r²SCAN run on V4AlSn [P4/mmm] finished: mean atomic volume = 15.3 Å3/atom
HSE06 run on MnS6Ti2 [#164] finished: mean atomic volume = 21.9 Å3/atom
r²SCAN run on hexagonal NV2 finished: mean atomic volume = 10.3 Å3/atom
r²SCAN run on Ga2N2Ti3V [#156] finished: mean atomic volume = 12.6 Å3/atom
r²SCAN run on Ag6CrF12 [#148] finished: mean atomic volume = 14.3 Å3/atom
r²SCAN+rVV10 run on I3La3Si [#214] finished: mean atomic volume = 36.0 Å3/atom
HSE06+D3 run on CdCu2S2SiTe2 [#5] finished: mean atomic volume = 22.4 Å3/atom
r²SCAN run on HfO4Sn [#13] finished: mean atomic volume = 12.1 Å3/atom
r²SCAN+rVV10 run on AgCd2GaS4 [#31] finished: mean atomic volume = 23.1 Å3/atom [experiment: volume 23.30 Å³/atom (293 K, diffraction)]
r²SCAN+rVV10 run on C2Tb3Th [#166] finished: mean atomic volume = 23.5 Å3/atom
r²SCAN run on Y3VO6 [R-3] finished: mean atomic volume = 13.6 Å3/atom
r²SCAN run on orthorhombic ZnGeN2 [Pna21] finished: mean atomic volume = 11.3 Å3/atom [experiment: volume 11.40 Å³/atom (diffraction)]
r²SCAN run on C3V2Zr2 [#166] finished: mean atomic volume = 12.3 Å3/atom
optB86b-vdW run on SrCu6As4 [P-6m2] finished: mean atomic volume = 16.1 Å3/atom
r²SCAN run on CaCu2Mg2 [#12] finished: mean atomic volume = 21.3 Å3/atom
r²SCAN+U run on AlVO3 [R-3] finished: mean atomic volume = 9.3 Å3/atom
r²SCAN run on Co5Ga2Mn [#139] finished: mean atomic volume = 11.6 Å3/atom
r²SCAN run on Mn4Sn7Tm4 [#139] finished: mean atomic volume = 22.1 Å3/atom [experiment: volume 21.54 Å³/atom (diffraction)]
r²SCAN run on Sr4IrO6 [R-3c] finished: mean atomic volume = 14.8 Å3/atom [experiment: volume 14.79 Å³/atom (diffraction)]
r²SCAN run on Fe3Ge2Si [#191] finished: mean atomic volume = 14.1 Å3/atom
r²SCAN run on S2Ti [#164], non-spin-polarized finished: mean atomic volume = 20.2 Å3/atom [experiment: S2Ti (P-3m1): volume 18.96 Å³/atom (diffraction)]
r²SCAN+U run on ludwigite (BFeMg2O5) finished: mean atomic volume = 9.5 Å3/atom
r²SCAN run on PdTe5 [#164] finished: mean atomic volume = 28.7 Å3/atom
r²SCAN+rVV10 run on Br3Cs2Li [#63] finished: mean atomic volume = 35.3 Å3/atom
r²SCAN run on gittinsite (CaO7Si2Zr) finished: mean atomic volume = 12.4 Å3/atom [experiment: volume 12.38 Å³/atom (diffraction)]
r²SCAN+U run on 4H-BaMnO3 [#194] finished: mean atomic volume = 12.7 Å3/atom [experiment: BaMnO3 (R-3m): volume 12.93 Å³/atom (diffraction)]
r²SCAN run on Ir2Pb3 [#167] finished: mean atomic volume = 24.1 Å3/atom
r²SCAN run on Ni4GeB [P21/m] finished: mean atomic volume = 10.3 Å3/atom
r²SCAN run on SeTi [#187] finished: mean atomic volume = 17.1 Å3/atom [experiment: SeTi (P63/mmc): volume 17.06 Å³/atom (diffraction)]
r²SCAN+U run on Ni2O15V8 [#15] finished: mean atomic volume = 9.9 Å3/atom
r²SCAN run on X2-O5SiY2 finished: mean atomic volume = 13.4 Å3/atom [experiment: volume 13.83 Å³/atom (diffraction)]
r²SCAN run on ErCrO4 [I41/amd] finished: mean atomic volume = 12.8 Å3/atom [experiment: volume 12.84 Å³/atom (diffraction)]